Computed values

HfVO4 [#26] / DFT (LDA) / net moment 0.14 μB per atom
Ti3NbCo8 [#115] / DFT (PBE) / calculated band gap 0.00 eV
CSi2O6 [#21] / HSE06@PBE / calculated band gap 7.90 eV
HfZr2SiO8 [#12], uniaxial strain ε = -2% along [100] / PET-OMat-S+D3(BJ) (machine-learned potential) / energy relative to the unstrained cell 2.009 meV/atom / uniaxial stress, positive in tension -2.763 GPa
ordered Hf0.75Zr0.25Se2 [#12], (100)-plane biaxial strain: -1.6% / PBE+D3(BJ) / volume 23.6 Å³ per atom
Si9C [#44], [001]–[010] shear strain: +2.25% / GFN1-xTB (tight binding) / energy relative to the unstrained cell 2.077 meV/atom / shear stress 1.519 GPa
ZnSnO3 [Pnma], on the lattice of CdSnO3 / PBE+D3 / calculated band gap 0.60 eV [lab value: unstrained ZnSnO3 (R-3): optical gap = 3.7 eV (at an unstated temperature, by optical absorption)]
RuCuAl4 [P4/nmm], -2% biaxial strain in the (001) plane / DFT (PBE) / volume 16.3 Å³ per atom